Boltzmann equation in r²SCAN run on Sn2MoO6 (space group P21/c), temperature: 300 (remark: without scattering by spins) finished: lattice thermal conductivity (κ_xx + κ_yy + κ_zz)/3 at 300 K (r2SCAN, BTE) = 22.31 W/(m K), r2SCAN phonon thermal conductivity κ_ph in the direction of poorest heat conduction at 300 K = 20.29 W/(m K), lattice thermal conductivity anisotropy κ_max/κ_min at 300 K (r2SCAN) = 1.24
PBEsol run on Ni2GaS3 (space group Cc), (1 3 -1) surface plane, treated as non-magnetic finished: specific surface energy = 0.56 J m⁻²
r2SCAN run on VCrB4 (space group P6/mmm) finished: atomic volume = 7.9 Å³ per atom
PBEsol run on Hf4TiN4 (space group I4/m) finished: calculated VBM–CBM gap = 0.00 eV
r2SCAN run on CaGd4ON4 (space group I4/m) finished: bulk modulus B_0 = 147 GPa
r²SCAN+rVV10 run on K2N2Cl (space group C2/m), (1 0 -1) surface plane finished: specific surface energy = 0.25 J m⁻²
an optimally tuned hybrid with spin-orbit coupling run on orthorhombic LaScO3 (space group Pnma) finished: calculated VBM–CBM gap = 6.38 eV [lab value: band gap 6.0 eV (onset of optical conductivity)]
r2SCAN run on Y5Sc4Ga4 (space group I4/m) finished: E_form = -0.48 eV per atom
r2SCAN run on Cu3AsSe3S (space group Cm) finished: mass density = 5.40 g/cm^3, decomposition energy (negative if stable) = 13 meV/atom, cohesive energy E_c = 3.35 eV per atom, N(E_F) = 0.20 per eV per atom
r²SCAN+U run on BaAu2O4 (space group I41/a) finished: lattice thermal conductivity along the a axis at 300 K from the Boltzmann transport equation with r2SCAN+U = 10.74 W/(m K), κ_lat,b (300 K, BTE, r²SCAN+U) = 10.74 W/(m K), c-axis lattice thermal conductivity at 300 K from the Boltzmann transport equation with r2SCAN+U = 13.17 W/(m K), lattice thermal conductivity along the most conductive direction at 300 K (BTE, r2SCAN+U) = 13.17 W/(m K), Λ_50 (r2SCAN+U phonon BTE, 300 K) = 82.6 nm, average κ_L at 300 K without isotope scattering (r2SCAN+U, phonon BTE) = 11.58 W/(m K)
HSE06 run on CuIn5Te8 (space group P-4) finished: calculated VBM–CBM gap = 1.06 eV [lab value: CuIn5Te8 (alloy, I-42m): band gap 0.94 eV (UV-vis absorption)]
r²SCAN+DMFT at 600 K with a fixed double counting run on Fe13Si3 (space group Pm-3m) finished: relative change in resistivity for a tenfold reduction in the assumed scattering rate = 3 %, S²σ (paramagnetic, DMFT, T = 600 K) = 1.6 μW/(cm K²), DMFT-calculated κ_el at 600 K = 9.5 W/(m K)